Simulation summary

r2SCAN+rVV10 gives ScNa3Br6 (P-31c, trigonal) an absolute value of the nuclear quadrupole coupling constant of bromine of 81.3 MHz and a max. NQR freq. (Br) of 41.9 MHz. r2SCAN shifted to the HSE06 gap gives SrCrO4 (P21/c) a refractive index n (λ → ∞) of 2.03, an ion-clamped dielectric constant of 4.11, a refractive index at 589 nm of 2.10, an optical anisotropy Δn in the long-wavelength limit of 0.082, a Δn(589 nm) of 0.091 and an Abbe number of 19. Measurements on it find a refractive index of 2.01. DFT (r2SCAN) predicts that Rh3Co (Pm-3m, cubic) has a magnetization of 0.83 T and a P(E_F) of -40 %. DFT (r2SCAN) predicts that AlAuAgPd (P4mm, tetragonal) has a ρλ along the worst axis of 10.9 ×10⁻¹⁶ Ω m². DFT (r2SCAN) gives IrPb3O7 (Cmcm, orthorhombic) an effective mass of electrons along the crystallographic c axis of 0.80 m_e, an electron effective mass along [010] of 0.83 m_e and an electron effective mass m_e* along the a direction of 4.0 m_e. r2SCAN+rVV10 predicts that BaSrAs4 (Pm) has a B_0 of 46 GPa. DFT (r2SCAN) predicts that SnCo3Mg2 (P63/mmc, hexagonal) has a total magnetic moment per atom of 0.77 Bohr magnetons per atom. DFT (r2SCAN) predicts that Ir2Sr3Ge2 (Pbcm, orthorhombic) has an atomic volume of 24.2 Å³/atom. DFT (r2SCAN) predicts that SrMg3Ni (Pm-3m) has a 3d orbital population per Ni atom (occupied states) of 9.2 and a centroid of the occupied Ni 3d PDOS (E_F = 0) of -1.73 eV. r2SCAN+rVV10 gives GdKCs2At6 (Fm-3m, cubic) a shortest Gd–At bond length of 3.10 Å, a shortest K–At bond length of 3.33 Å and a shortest Cs–At bond length of 4.55 Å. DFT (r2SCAN) predicts that Hf2TiNi2Pd2As4 (Pm) has a V_zz at the Ti nucleus of -1.82 ×10²¹ V/m², an asymmetry parameter of the electric field gradient at Ti of 0.54, an absolute value of the nuclear quadrupole coupling constant of titanium of 10.9 MHz and a max. NQR freq. (Ti) of 2.26 MHz. DFT (r2SCAN) predicts that Al2Pd5Sc (I4/mmm, tetragonal) has a free-carrier plasma energy without interband screening of 4.01 eV, a minimum principal-axis bare plasma energy ħω_p,min of 3.26 eV, an α_s (opaque sample) of 44 %, a fraction of daylight transmitted by a 10-nm-thick film of 20 %, a spectral width of the hyperbolic regime of 0.00 eV and an average interband dielectric loss factor ε″ over the 800–2500 nm band of 31. DFT (r2SCAN) gives VCoNiRh (Pmmm) a 3d orbital population per V atom (occupied states) of 3.8, a centroid of the occupied V 3d PDOS (E_F = 0) of -2.80 eV, a 3d orbital population per Co atom (occupied states) of 7.8, a centroid of the occupied Co 3d PDOS (E_F = 0) of -2.63 eV, a 3d orbital population per Ni atom (occupied states) of 8.8 and a centroid of the occupied Ni 3d PDOS (E_F = 0) of -2.36 eV. DFT (r2SCAN) gives BaAg5Sn7 (Imm2) a Ba 5d PDOS at E_F (states/eV/Ba atom) of 0.35, an Ag 4d PDOS at E_F (states/eV/Ag atom) of 0.048, a Sn 5s PDOS at E_F (states/eV/Sn atom) of 0.086 and a Sn 5p PDOS at E_F (states/eV/Sn atom) of 0.37. DFT (r2SCAN) gives Al3KRb2F12 (R-3m, rhombohedral) a calculated band gap of 7.91 eV. DFT (r2SCAN) predicts that Ti5NbSn2 (P-4m2) has an enthalpy of formation of -0.32 eV atom⁻¹. DFT (r2SCAN) gives ZrGa2 (Imma) an atomic volume of 17.4 Å³/atom. When ZrGa2 (Cmmm) is measured, the volume is 17.69 Å³/atom (diffraction). DFT (r2SCAN) predicts that Y5ZrPt6 (Immm) has a spectral width of the hyperbolic regime of 0.00 eV and an average interband dielectric loss factor ε″ over the 800–2500 nm band of 18. hybrid DFT (HSE06) gives NbInCsCl6 (C2/c, monoclinic) a calculated band gap of 1.48 eV. r2SCAN+U gives FeIn3Ti2O10 (P21) a ΔE_hull of 11 meV per atom and a density ρ of 5.96 g/cm3. r2SCAN+U+rVV10 gives NiK6Br8 (Fm-3m, cubic) a shortest Ni–Br bond length of 2.63 Å and a shortest K–Br bond length of 3.21 Å. DFT (r2SCAN) gives AuPd2Y6 (Immm, orthorhombic) a closest Pd–Pd contact distance of 2.70 Å, a shortest Y–Pd bond length of 2.76 Å and a shortest Y–Au bond length of 3.06 Å. DFT (r2SCAN) predicts that G-phase Co16Ti6Si7 has a 3d orbital population per Ti atom (occupied states) of 2.9, a centroid of the occupied Ti 3d PDOS (E_F = 0) of -1.85 eV, a 3d orbital population per Co atom (occupied states) of 7.9, a centroid of the occupied Co 3d PDOS (E_F = 0) of -2.19 eV, a 3p orbital population per Si atom (occupied states) of 3.2 and a centroid of the occupied Si 3p PDOS (E_F = 0) of -4.38 eV. r2SCAN+rVV10 shifted to the HSE06 gap gives BiAgCa2Se4 (P2/m, monoclinic) a calculated absorption onset relative to the band gap of 0.34 eV, a direct-transition absorption onset at α = 10 × 10⁴ cm⁻¹ of 2.92 eV, a linear absorption coefficient (direct transitions, 589 nm) of 1.4 per μm and an ideal solar cell efficiency η (thickness L = 0.5 μm, direct absorption) of 21.7 %.